Calculations on rutile GeO$_{2}$ (P4$_{2}$/mnm) (-0.75% biaxial strain in the (001) plane) with PET-OMat-S+D3(BJ) (machine-learned potential) yield a mean atomic volume of 9.5 Å³ per atom. As measured, unstrained GeO2 (P42/mnm) has a volume of 9.21 Å³/atom (diffraction).
With DFT-LDA, we obtain for rosiaite (PbSb$_{2}$O$_{6}$) a calculated smallest direct gap of 2.278 eV.